First-principles data

According to SevenNet-0 (machine-learned potential), rhombohedral Tl$_2$BaSe$_2$O$_8$ (R-3m, No. 166) has a shear modulus (Hill average) of 2.64 GPa, a Young's modulus (Hill average) of 7.41 GPa, an elastic constant C11 of 24.92 GPa, an elastic constant C12 of 23.22 GPa, an elastic constant C13 of 5.13 GPa and an elastic constant C33 of 12.46 GPa. At the HSE06 level, tetragonal Mg-Zr-Zn compound MgZrZn (P4/nmm, No. 129) (remark: doubtful) shows a shear modulus (Hill average) of 39.67 GPa, a Poisson's ratio (Hill average) of 0.246, a longitudinal speed of sound in a polycrystal of 4.829 km/s, a transverse speed of sound in a polycrystal of 2.803 km/s and an elastic Debye temperature of 342.1 K. At the PET-OMat-S (machine-learned potential) level, hexagonal Mg-La-Ru-Pd compound Mg$_3$La$_3$RuPd$_2$ (P-62m, No. 189) shows a shear modulus (Hill average) of 15.48 GPa, a Young's modulus (Hill average) of 42.75 GPa, an elastic constant C11 of 71.62 GPa, an elastic constant C12 of 50.20 GPa, an elastic constant C13 of 55.38 GPa and an elastic constant C33 of 75.57 GPa. At the PBEsol level, trigonal Hg$_3$Mg$_3$Se$_5$Te (P3m1, No. 156) shows a shear modulus (Hill average) of 13.50 GPa, a Young's modulus (Hill average) of 36.95 GPa, an elastic constant C11 of 71.20 GPa, an elastic constant C12 of 39.38 GPa, an elastic constant C13 of 32.49 GPa and an elastic constant C33 of 69.85 GPa. According to vdW-DF-C09, tetragonal strontium yttrium hydride (SrY$_2$H$_8$) (P4/mmm, No. 123) has a shear modulus (Hill average) of 27.64 GPa, a Young's modulus (Hill average) of 68.15 GPa, an elastic constant C11 of 83.46 GPa, an elastic constant C12 of 30.19 GPa, an elastic constant C13 of 20.52 GPa and an elastic constant C33 of 74.76 GPa. According to PET-OMat-S+D3(BJ) (machine-learned potential), PbHg3TeSe3 (Cm) has a shear modulus (Hill average) of 9.06 GPa, a Young's modulus (Hill average) of 24.79 GPa, a Poisson's ratio (Hill average) of 0.368, a longitudinal speed of sound in a polycrystal of 2.323 km/s, a transverse speed of sound in a polycrystal of 1.063 km/s and an elastic Debye temperature of 114.3 K. At the r²SCAN+D3(BJ) level, O (C2/c) (remark: doubtful: it relaxed to a cell whose proportions differ from the given one's by over 8%) shows a shear modulus (Hill average) of 3.10 GPa, a Young's modulus (Hill average) of 7.89 GPa, an energy relative to the Cmcm structure of 137.1 meV/atom and a Poisson's ratio (Hill average) of 0.271. According to SevenNet-l3i5 (machine-learned potential), YIrInGa4 (P4/mmm) has a shear modulus (Hill average) of 26.18 GPa, a Young's modulus (Hill average) of 71.93 GPa, an elastic constant C11 of 144.9 GPa, an elastic constant C12 of 57.36 GPa, an elastic constant C13 of 78.43 GPa and an elastic constant C33 of 137.3 GPa. According to PET-OMat-S (machine-learned potential), monoclinic Nb-Co compound NbCo$_2$ (C2/m, No. 12) has a shear modulus (Hill average) of 85.43 GPa, a Young's modulus (Hill average) of 225.2 GPa, a Poisson's ratio (Hill average) of 0.318, a longitudinal speed of sound in a polycrystal of 5.950 km/s, a transverse speed of sound in a polycrystal of 3.075 km/s and an elastic Debye temperature of 436.9 K. When NbCo2 (MgCu2 type, Fd-3m) is measured, the Debye temperature is 495 K (calorimetric, extrapolated to 0 K). When NbCo2 (Fd-3m) is measured, the Young's modulus is 290 GPa (nanoindentation). According to PET-OMat-S (machine-learned potential), orthorhombic SnHgCu$_2$SSe$_3$ (Amm2, No. 38) has a shear modulus (Hill average) of 16.91 GPa, a Young's modulus (Hill average) of 45.86 GPa, a highest zone-centre vibration of the computed cell of 289.4 cm⁻¹, an energy relative to the Cm order of 40.52 meV/atom, a Poisson's ratio (Hill average) of 0.355 and a longitudinal speed of sound in a polycrystal of 3.548 km/s. According to PET-OMAD-S (machine-learned potential), tetragonal ordered InAs$_{0.75}$Sb$_{0.25}$ (P-4m2, No. 115) has a shear modulus (Hill average) of 22.81 GPa, a Young's modulus (Hill average) of 59.16 GPa, an elastic constant C11 of 83.59 GPa, an elastic constant C12 of 23.03 GPa, an elastic constant C13 of 39.07 GPa and an elastic constant C33 of 67.41 GPa. At the PET-OMat-S (machine-learned potential) level, orthorhombic barium yttrium germanide (BaYGe$_2$) (Cmcm, No. 63) shows a shear modulus (Hill average) of 29.42 GPa, a Young's modulus (Hill average) of 72.53 GPa, a Poisson's ratio (Hill average) of 0.233, a longitudinal speed of sound in a polycrystal of 3.926 km/s, a transverse speed of sound in a polycrystal of 2.318 km/s and an elastic Debye temperature of 251.3 K. According to SevenNet-l3i5 (machine-learned potential), tetragonal Ti-Mo-Al compound TiMo$_2$Al$_2$ (P4/mbm, No. 127) (remark: doubtful: it relaxed to a cell whose proportions differ from the given one's by over 8%) has a shear modulus (Hill average) of 83.45 GPa, a Young's modulus (Hill average) of 215.4 GPa, an elastic constant C11 of 260.0 GPa, an elastic constant C12 of 120.4 GPa, an elastic constant C13 of 136.9 GPa and an elastic constant C33 of 234.3 GPa. At the PET-OMat-S (machine-learned potential) level, tetragonal silver gold phosphide (AgAu$_5$P) (P4/mmm, No. 123) shows a shear modulus (Hill average) of 15.81 GPa, a Young's modulus (Hill average) of 45.28 GPa, an elastic constant C11 of 128.8 GPa, an elastic constant C12 of 101.4 GPa, an elastic constant C13 of 101.3 GPa and an elastic constant C33 of 136.5 GPa. At the rVV10 level, triclinic C$_{16}$H$_{22}$Br$_6$F$_2$N$_2$Si (P-1, No. 2) shows a shear modulus (Hill average) of 4.30 GPa, a Young's modulus (Hill average) of 11.67 GPa and a Poisson's ratio (Hill average) of 0.358. According to PET-OMat-S (machine-learned potential), trigonal MoTaSi$_3$C$_5$ (P3m1, No. 156) has a shear modulus (Hill average) of 69.53 GPa, a Young's modulus (Hill average) of 186.7 GPa, an elastic constant C11 of 336.8 GPa, an elastic constant C12 of 96.11 GPa, an elastic constant C13 of 127.5 GPa and an elastic constant C33 of 415.4 GPa. At the SevenNet-l3i5 (machine-learned potential) level, monoclinic gold silicide (Au$_5$Si) (C2/m, No. 12) shows a shear modulus (Hill average) of 10.92 GPa, a Young's modulus (Hill average) of 31.62 GPa, a Poisson's ratio (Hill average) of 0.448, a longitudinal speed of sound in a polycrystal of 2.708 km/s, a transverse speed of sound in a polycrystal of 0.835 km/s and an elastic Debye temperature of 108.3 K. At the PET-OMAD-S (machine-learned potential) level, cubic ordered LaAs$_{0.5}$Sb$_{0.5}$ (Fd-3m, No. 227) shows a shear modulus (Hill average) of 33.24 GPa, a Young's modulus (Hill average) of 86.13 GPa, a highest zone-centre vibration of the computed cell of 174.9 cm⁻¹, an energy relative to the R-3m order of -0.077 meV/atom, a Poisson's ratio (Hill average) of 0.295 and a longitudinal speed of sound in a polycrystal of 4.274 km/s. At the PBEsol level, tetragonal indium bismuth arsenide (In$_2$BiAs) (P-4m2, No. 115) shows a shear modulus (Hill average) of 17.43 GPa, a Young's modulus (Hill average) of 46.19 GPa, an elastic constant C11 of 71.03 GPa, an elastic constant C12 of 25.65 GPa, an elastic constant C13 of 35.44 GPa and an elastic constant C33 of 60.59 GPa. According to PBEsol, hexagonal radium oxide (RaO) (P6$_3$/mmc, No. 194) has a shear modulus (Hill average) of 26.54 GPa, a Young's modulus (Hill average) of 70.62 GPa, an energy relative to the rocksalt structure of -8.69 meV/atom, a Poisson's ratio (Hill average) of 0.330 and a longitudinal speed of sound in a polycrystal of 3.380 km/s. At the PBEsol level, ZnInAsSe (R3m) shows a shear modulus (Hill average) of 26.07 GPa, a Young's modulus (Hill average) of 67.96 GPa, an elastic constant C11 of 97.54 GPa, an elastic constant C12 of 40.10 GPa, an elastic constant C13 of 34.12 GPa and an elastic constant C33 of 106.6 GPa. According to PET-OMat-S (machine-learned potential), trigonal MoTaCN (P3m1, No. 156) has a shear modulus (Hill average) of 203.1 GPa, a Young's modulus (Hill average) of 505.5 GPa, an elastic constant C11 of 558.4 GPa, an elastic constant C12 of 175.4 GPa, an elastic constant C13 of 205.7 GPa and an elastic constant C33 of 701.4 GPa. According to PET-MAD-S 1.6 (machine-learned potential), tetragonal Ca$_2$OPo (P4/nmm, No. 129) has a shear modulus (Hill average) of 25.44 GPa, a Young's modulus (Hill average) of 65.99 GPa, an elastic constant C11 of 91.59 GPa, an elastic constant C12 of 69.59 GPa, an elastic constant C13 of 21.13 GPa and an elastic constant C33 of 90.20 GPa. According to MACE-MPA-0 (machine-learned potential), Ni3Au3Ga2 (Pmmm) has a shear modulus (Hill average) of 41.95 GPa, a Young's modulus (Hill average) of 114.7 GPa, a Poisson's ratio (Hill average) of 0.367, a longitudinal speed of sound in a polycrystal of 3.903 km/s, a transverse speed of sound in a polycrystal of 1.791 km/s and an elastic Debye temperature of 247.1 K. At the PET-OMat-S (machine-learned potential) level, tetragonal Lu-Fe-Mg compound Lu$_4$FeMg$_3$ (P4/mmm, No. 123) shows a shear modulus (Hill average) of 26.92 GPa, a Young's modulus (Hill average) of 67.95 GPa, an elastic constant C11 of 104.2 GPa, an elastic constant C12 of 6.13 GPa, an elastic constant C13 of 38.21 GPa and an elastic constant C33 of 57.60 GPa. At the PET-OMat-S (machine-learned potential) level, orthorhombic ordered Sc$_{0.25}$Ga$_{0.5}$Al$_{0.25}$N (Pmm2, No. 25) shows a shear modulus (Hill average) of 73.06 GPa, a Young's modulus (Hill average) of 190.2 GPa, a Poisson's ratio (Hill average) of 0.301, a longitudinal speed of sound in a polycrystal of 7.507 km/s, a transverse speed of sound in a polycrystal of 4.003 km/s and an elastic Debye temperature of 578.8 K. According to vdW-DF-cx, CaSnBr4 (C2/m) has a shear modulus (Hill average) of 8.05 GPa, a Young's modulus (Hill average) of 20.36 GPa and a Poisson's ratio (Hill average) of 0.264. At the PET-OMAD-S (machine-learned potential) level, tetragonal strontium copper arsenide (SrCu$_6$As$_2$) (P4/mmm, No. 123) shows a shear modulus (Hill average) of 29.21 GPa, a Young's modulus (Hill average) of 77.47 GPa, an elastic constant C11 of 151.9 GPa, an elastic constant C12 of 6.79 GPa, an elastic constant C13 of 62.82 GPa and an elastic constant C33 of 98.75 GPa. According to SevenNet-l3i5 (machine-learned potential), trigonal ordered Sn$_{0.4375}$Ge$_{0.4375}$Si$_{0.125}$ (P3m1, No. 156) has a shear modulus (Hill average) of 18.34 GPa, a Young's modulus (Hill average) of 49.26 GPa, an elastic constant C11 of 75.97 GPa, an elastic constant C12 of 37.89 GPa, an elastic constant C13 of 39.10 GPa and an elastic constant C33 of 86.32 GPa. At the SevenNet-0 (machine-learned potential) level, SrCd4Ge3 (P4/mmm) shows a shear modulus (Hill average) of 8.39 GPa, a Young's modulus (Hill average) of 23.76 GPa, an elastic constant C11 of 62.19 GPa, an elastic constant C12 of 35.12 GPa, an elastic constant C13 of 43.07 GPa and an elastic constant C33 of 54.73 GPa. According to rVV10, trigonal ordered Ga$_{0.875}$Al$_{0.125}$S (P3m1, No. 156) has a shear modulus (Hill average) of 20.47 GPa, a Young's modulus (Hill average) of 51.55 GPa, an elastic constant C11 of 106.9 GPa, an elastic constant C12 of 29.21 GPa and an elastic constant C13 of 11.87 GPa. According to SevenNet-l3i5 (machine-learned potential), LaYZn2Ga2 (P-3m1) has a shear modulus (Hill average) of 23.96 GPa, a Young's modulus (Hill average) of 64.27 GPa, an elastic constant C11 of 117.6 GPa, an elastic constant C12 of 58.17 GPa, an elastic constant C13 of 53.65 GPa and an elastic constant C33 of 68.92 GPa.